First-principles data

## TiW7 (space group Im-3m, No. 229), (110) surface
RPBE results
ΔE_O (RPBE): -1.83 eV
ΔE_C (RPBE): 0.93 eV
RPBE adsorption energy difference E_ads(C) − E_ads(O): 2.76 eV

## ordered Ba0.75Sr0.25TiO3 (space group I4mm, No. 107), Zn at the Ti position
r²SCAN, against HSE06's band edges results
acceptor charge transition level referenced to the VBM: 0.22 eV
deepest defect transition level, from the nearer of the VBM and CBM: 0.36 eV

## YGaGe (space group P63/mmc, No. 194), (10-14) surface
r²SCAN results
surface energy γ: 0.65 J m-2

## Pt8Al (space group I4/mmm), (211) surface
r²SCAN results
work function: 5.14 eV

## MgCrTi(PO4)3 (space group R3c, No. 161), (10-10) surface
HSE06, as a correction to r²SCAN+U+rVV10 results
ionization potential from the HSE06 hybrid functional: 9.66 eV
depth of the HSE06 conduction band edge below the vacuum level at the most stable surface: 5.85 eV

## Al16Ti7TcO40 (space group Fmm2, No. 42)
r²SCAN results
E_f: -3.20 eV/atom

## CuC2H4SI (space group P4/n, No. 85), (001) surface
the study of adsorption in HSE06 (starting from r²SCAN+rVV10's structures) results
energy of adsorption of CO from the Heyd–Scuseria–Ernzerhof (HSE06) functional: -0.03 eV

## β-MgMoO4 (space group C2/m, No. 12)
HSE06 results
calculated lowest direct bandgap: 5.43 eV
bandgap calculated with spin–orbit coupling (SOC): 5.39 eV
mass density: 3.79 g/cc
formation energy with respect to competing phases: -27 meV atom⁻¹
observed: band gap = 4.97 eV (single crystal, optical absorption edge), optical gap = 4.97 eV (the energy at which the edge's Urbach tails converge, from 100 to 500 K, by optical absorption, on a single crystal)

## Zn4BeS5 (space group I-4, No. 82), (312) surface, against: water
r²SCAN+rVV10 results
semilocal ionisation potential IP = E_vac − E_V: 6.43 eV
semilocal electron affinity χ = E_vac − E_C: 3.18 eV

## Cu2SiSe3 (space group Cc, No. 9)
r²SCAN results
E_f: -0.36 eV/atom

## InAsSe (space group Pnma, No. 62)
r²SCAN+rVV10 results
mass density: 5.55 g/cc
formation energy with respect to competing phases: 42 meV atom⁻¹
cohesive energy E_c: 3.21 eV/atom

## K3Ca2SbO6 (space group C2/m, No. 12)
r²SCAN+rVV10 results
V/N: 14.9 Å³/atom

## GdRu4Sn4Sb2 (space group I-42m)
r²SCAN results
remark: the magnetic order is undecided
largest site-resolved magnetic moment: 7.07 μ_B
spontaneous magnetization: 0.00 T
absolute DOS spin polarization at E_F: 0.00 %
energy gain of the FM state over the most stable alternative spin configuration: -1 meV per magnetic atom

## LaPdBi (space group F-43m, No. 216)
r²SCAN+rVV10 results
V/N: 27.2 Å³/atom

## VMn (space group Pm-3m), (111) surface
r²SCAN results
surface energy γ: 2.60 J m-2

## HfAgGa2 (space group P4/mmm, No. 123)
r²SCAN results
mass density: 10.30 g/cc
formation energy with respect to competing phases: 68 meV atom⁻¹
cohesive energy E_c: 4.04 eV/atom
total DOS at the Fermi energy: 0.30 per eV per atom

## CuIn5Se8 (space group P-42m, No. 111)
r²SCAN+rVV10 results
V/N: 27.5 Å³/atom

## ordered MgSe0.75S0.25 (space group R3m, No. 160), Si at the S position
the study of a defect (r²SCAN+rVV10, along one configuration coordinate) results
FWHM of the defect emission band at 300 K: 0.70 eV
Huang–Rhys parameter S of the defect center: 87.2

## CaTiO3 (space group R-3, No. 148)
the study of doping limits (r²SCAN, against HSE06's band edges) results
p-type doping limit relative to the valence band maximum: 1.91 eV
n-type doping limit (E_CBM − E_F): 0.74 eV

## KCuSc2Se4 (space group Cmcm)
r²SCAN+rVV10 results
elastic shear modulus: 32 GPa
E-modulus: 80 GPa

## OsSbS (space group P21/c)
r²SCAN results
bulk modulus B_0: 160 GPa

## chalcostibite CuSbS2, (001) surface
r²SCAN results
surface energy γ: 0.22 J m-2

## Rb2O2 (space group Immm, No. 71), spin polarization neglected
r²SCAN+U results
calculated lowest direct bandgap: 2.35 eV

## Hf2MoPd (space group Fm-3m)
r²SCAN results
V/N: 17.8 Å³/atom